First-principles data

Q: What does r²SCAN give for yttrium monoaluminate (YAlO$_{3}$) (R32) (ε$_{biax}$ = -1% in the (0001) plane)?
A: The lattice constant a is 5.294 Å, the lattice constant c is 13.90 Å, the density is 4.838 g/cm³, the mean distance to the nearest neighbour is 1.998 Å, the shortest distance from Y to its first shell of neighbours is 2.130 Å and the longest distance from Y to its first shell of neighbours is 2.383 Å.
Experiment gives unstrained YAlO3 (orthorhombic perovskite, Pnma) a density of 5.35 g/cm³.

Q: What does GGA-PBEsol give for disodium metasilicate (Na$_{2}$SiO$_{3}$) (Cmc2$_{1}$)?
A: The lattice constant a is 10.55 Å, the lattice constant b is 6.097 Å, the lattice constant c is 4.819 Å, the density is 2.616 g/cm³, the mean distance to the nearest neighbour is 1.851 Å and the shortest distance from O to its first shell of neighbours is 1.612 Å.
As measured, Na2SiO3 (Cmc21) has a = 10.43, b = 6.02, c = 4.81 Å (diffraction, on the paper's own axes) and a density of 2.614 g/cm³.

Q: What does GGA-PBEsol give for ZrNb2N3 (P-3m1) (at 8 GPa)?
A: The lattice constant a is 3.111 Å, the lattice constant c is 7.601 Å, the density is 8.314 g/cm³, the mean distance to the nearest neighbour is 2.190 Å, the shortest distance from Nb to its first shell of neighbours is 2.181 Å and the longest distance from Nb to its first shell of neighbours is 2.182 Å.

Q: What does r²SCAN give for ZnCd$_{5}$Te$_{6}$ (P31m) (ε$_{biax}$ = -2% in the (0001) plane)?
A: The lattice constant a is 7.766 Å, the lattice constant c is 7.625 Å, the density is 5.807 g/cm³, the mean distance to the nearest neighbour is 2.738 Å, the shortest distance from Te to its first shell of neighbours is 2.635 Å and the longest distance from Te to its first shell of neighbours is 2.829 Å.

Q: What does rev-vdW-DF2 give for GeSb$_{2}$Se$_{4}$ (I$\bar{4}$m2)?
A: The lattice constant a is 5.714 Å, the lattice constant c is 11.25 Å, the density is 5.715 g/cm³, the mean distance to the nearest neighbour is 2.822 Å and the shortest distance from Ge to another atom is 2.780 Å.

Q: What does r²SCAN give for KScTi$_{2}$O$_{6}$ (Amm2) (pressurized to 10 GPa)?
A: The lattice constant a is 7.566 Å, the lattice constant b is 5.337 Å, the lattice constant c is 5.496 Å, the density is 4.127 g/cm³ and the mean distance to the nearest neighbour is 1.958 Å.

Task: estimate the GGA-PBE result for Ti3Se2O4 (C2).
Answer: lattice constant a 5.914 Å, lattice constant b 11.40 Å, lattice constant c 6.769 Å, density 2.667 g/cm³, mean distance to the nearest neighbour 1.944 Å and β of the conventional cell 94.07 °

Task: estimate the GGA-PBEsol result for AlBN2 (P3m1).
Answer: lattice constant a 2.853 Å, lattice constant c 4.675 Å, density 3.316 g/cm³, mean distance to the nearest neighbour 1.641 Å, shortest distance from N to its first shell of neighbours 1.516 Å and longest distance from N to its first shell of neighbours 1.895 Å

Task: estimate the GGA-PBEsol result for TiNbGe$_{2}$Si$_{2}$ (C2).
Answer: lattice constant a 4.878 Å, lattice constant b 8.428 Å, lattice constant c 4.986 Å, density 6.355 g/cm³, mean distance to the nearest neighbour 2.578 Å and β of the conventional cell 119.3 °

Task: estimate the GGA-PBE result for SrBiFeMnO6 (R3) (-1.5% uniaxial strain along [0001]).
Answer: lattice constant a 5.579 Å, lattice constant c 13.31 Å, density 6.988 g/cm³, mean distance to the nearest neighbour 2.047 Å, shortest distance from Mn to its first shell of neighbours 1.917 Å and longest distance from Mn to its first shell of neighbours 1.970 Å

Task: estimate the PBE+D3(BJ) result for WMoS$_{4}$ (P$\bar{6}$m2) (ε$_{biax}$ = +1% in the (0001) plane).
Answer: lattice constant a 3.182 Å, lattice constant c 12.06 Å, density 6.404 g/cm³, mean distance to the nearest neighbour 2.410 Å, shortest distance from W to its first shell of neighbours 2.413 Å and longest distance from W to its first shell of neighbours 2.413 Å

Task: estimate the rev-vdW-DF2 result for WSnSe$_{4}$ (Pmn2$_{1}$) (pressurized to 2 GPa).
Answer: lattice constant a 3.544 Å, lattice constant b 6.862 Å, lattice constant c 11.49 Å, density 7.349 g/cm³, mean distance to the nearest neighbour 2.546 Å and shortest distance from Sn to its first shell of neighbours 2.712 Å

Q: What does PBE+D3(BJ) give for NbPBr (P$\bar{6}$m2) (ε$_{biax}$ = -1.5% in the (0001) plane)?
A: The lattice constant a is 3.213 Å, the lattice constant c is 12.67 Å, the density is 5.974 g/cm³, the mean distance to the nearest neighbour is 2.578 Å, the shortest distance from P to its first shell of neighbours is 2.514 Å and the longest distance from P to its first shell of neighbours is 2.514 Å.

Q: What does r²SCAN give for Ag$_{3}$CuSn$_{2}$ (Immm)?
A: The lattice constant a is 4.171 Å, the lattice constant b is 4.268 Å, the lattice constant c is 13.18 Å, the density is 8.839 g/cm³ and the mean distance to the nearest neighbour is 2.805 Å.

Q: What does LDA give for Co$_{4}$Ni$_{3}$Cu (Pmmm) (under uniaxial strain of -3% in the [010] direction)?
A: The lattice constant a is 3.438 Å, the lattice constant b is 3.407 Å, the lattice constant c is 6.880 Å, the density is 9.794 g/cm³, the mean distance to the nearest neighbour is 2.408 Å and the shortest distance from Co to its first shell of neighbours is 2.399 Å.

Q: What does GGA-PBEsol give for Pt7Ni (P2/m) (-2% biaxial strain in the (001) plane)?
A: The lattice constant a is 4.644 Å, the lattice constant b is 2.690 Å, the lattice constant c is 9.271 Å, the density is 20.73 g/cm³, the mean distance to the nearest neighbour is 2.673 Å and the shortest distance from Ni to its first shell of neighbours is 2.670 Å.